{"compound": "tetragonal Ni5Li", "space_group": "P4/mmm, #123", "method": "DFT (PBEsol)", "density of electronic states g(E) within roughly 0.2 eV on either side of the Fermi level [states/eV per atom]": 1.349, "spin polarization near EF [%]": -71.75, "largest local spin magnetic moment μ_spin [μ_B]": 0.657}
{"compound": "orthorhombic ordered YNaSTe0.5Se0.5", "space_group": "Amm2, #38", "method": "r2SCAN+D3(BJ)", "mean electronic dielectric constant ε∞": 6.098, "directionally averaged long-wavelength refractive index": 2.469}
{"compound": "triclinic Ga3Bi3Te4Se2", "space_group": "P-1, #2", "method": "DFT (PBEsol)", "ΔEf [eV per atom]": -0.2}
{"compound": "orthorhombic nickel monosilicide (NiSi)", "space_group": "Pmmn, #59", "system": "+4.5% shear, axes [010] and [100]", "method": "hybrid DFT (HSE06)", "calculated band-gap energy [eV]": 0.0, "measured": "unstrained NiSi (Pnma): band gap = 0 eV (metallic, no gap)"}
{"compound": "ZnAl4Sb4S", "space_group": "R3m", "system": "+2.25% shear strain between [0001] and [1-100]", "method": "HISS", "calculated minimum direct band gap [eV]": 1.369, "strain energy [meV per atom]": 1.272, "shear stress σs [GPa]": 0.657}
{"compound": "2H-SiC", "space_group": "P63mc", "system": "+2.4% uniaxial strain along [1-100]", "method": "DFT (PBEsol)", "volume per atom [Å3/atom]": 11, "measured": "unstrained SiC (P63mc): volume = 10.34 Å³/atom (diffraction)"}
{"compound": "trigonal Ti5MoN6", "space_group": "P-3m1, #164", "method": "GFN1-xTB (tight binding)", "remark": "without LO-TO splitting", "highest optical phonon frequency at Γ [cm^-1]": 417}
{"compound": "tetragonal ZrGaAl2", "space_group": "I4/mmm, #139", "method": "MACE-MPA-0 (machine-learned potential)", "remark": "without LO-TO splitting", "highest optical phonon frequency at Γ [cm^-1]": 280}